{"compound": "Sc₂Nb₃VN₆", "space_group": "P6₃/mcm, hexagonal", "method": "PBEsol", "ρ_calc [g/cc]": 6.78, "density of states at the Fermi energy [per eV per atom]": 0.15}
{"compound": "rock salt CrSe", "method": "r²SCAN", "shear modulus μ [GPa]": 44, "Young's modulus [GPa]": 112}
{"compound": "Hf₂GeN₄", "space_group": "Pmma, orthorhombic", "method": "r²SCAN", "ρ_calc [g/cc]": 9.47, "formation energy ΔE_cp relative to the most competing phases [meV atom⁻¹]": 0, "energy of cohesion [eV/atom]": 6.41, "density of states at the Fermi energy [per eV per atom]": 0.08}
{"compound": "NiWS₄", "space_group": "Ibam, orthorhombic", "method": "DD-r²SCANH with spin-orbit coupling", "theoretical E_g [eV]": 2.67}
{"compound": "Mg₃IrO₅", "space_group": "P4̄2₁m, tetragonal", "method": "r²SCAN", "V/N [Å^3/atom]": 9.9}
{"compound": "Bi₂MgSnO₈", "space_group": "Imm2, orthorhombic", "method": "r²SCAN+rVV10", "ρ_calc [g/cc]": 7.62, "formation energy ΔE_cp relative to the most competing phases [meV atom⁻¹]": 37, "energy of cohesion [eV/atom]": 4.32}
{"compound": "millerite (NiS)", "space_group": "R3m", "method": "r²SCAN+rVV10", "remark": "the magnetic order is undecided", "largest atom-resolved magnetic moment [μB]": 0.43, "magnetization [T]": 0.00, "absolute spin polarisation at the Fermi level [%]": 0.00, "energy advantage of parallel spin alignment over the best alternative arrangement [meV per magnetic atom]": -0.8, "observed": "NiS (B8, P63/mmc): ordered moment 1.5 μB (for Ni, 0 K)"}
{"compound": "PtIrBr7", "space_group": "R-3", "method": "r²SCAN+rVV10", "ρ_calc [g/cc]": 6.47, "formation energy ΔE_cp relative to the most competing phases [meV atom⁻¹]": 7, "energy of cohesion [eV/atom]": 3.02}
{"compound": "Co₃MnO₄", "space_group": "Pmn2₁, orthorhombic", "method": "r²SCAN+U", "remark": "the magnetic order is undecided", "largest atom-resolved magnetic moment [μB]": 3.93, "magnetization [T]": 0.00, "energy advantage of parallel spin alignment over the best alternative arrangement [meV per magnetic atom]": -124.2}
{"compound": "Sc₂RhO₅", "space_group": "R3̄m, rhombohedral", "method": "r²SCAN", "remark": "the magnetic order is undecided", "net magnetic moment μ [μ_B/atom]": 0.07}
{"compound": "TaWNi6", "space_group": "Pmm2", "method": "r²SCAN", "ρ_calc [g/cc]": 12.64, "formation energy ΔE_cp relative to the most competing phases [meV atom⁻¹]": -2, "energy of cohesion [eV/atom]": 5.69, "density of states at the Fermi energy [per eV per atom]": 0.56}
{"compound": "K₂VO(SeO₄)₂", "space_group": "Cc, monoclinic", "method": "r²SCAN", "formation energy per atom [eV/atom]": -1.52}
{"compound": "NbMnSi", "space_group": "P-62m", "system": "double counting: fixed, bands: r2scan, kelvin: 600", "method": "r²SCAN+DMFT at 600 K with a fixed double counting, paramagnetic", "DMFT-calculated electronic gap of the paramagnet [eV]": 0.0, "largest dynamically screened local magnetic moment along a single axis in the paramagnetic phase (DMFT) [μB]": 1.00, "largest unscreened (instantaneous) local moment along one axis within DMFT [μB]": 2.18}
{"compound": "MgNiAl₅", "space_group": "P2/m, monoclinic", "method": "r²SCAN", "ρ_calc [g/cc]": 3.18, "formation energy ΔE_cp relative to the most competing phases [meV atom⁻¹]": 33, "energy of cohesion [eV/atom]": 3.68, "density of states at the Fermi energy [per eV per atom]": 0.32}
{"compound": "Heusler Co₂MnGa", "method": "r²SCAN", "formation energy per atom [eV/atom]": -0.22, "observed": "formation enthalpy -120 kJ/mol (powder, 298 K, high-temperature direct synthesis calorimetry)"}
{"compound": "MgAlNbWN₄(011) surface", "space_group": "Pmma, orthorhombic", "method": "r²SCAN", "surface energy σ [J/m^2]": 2.59}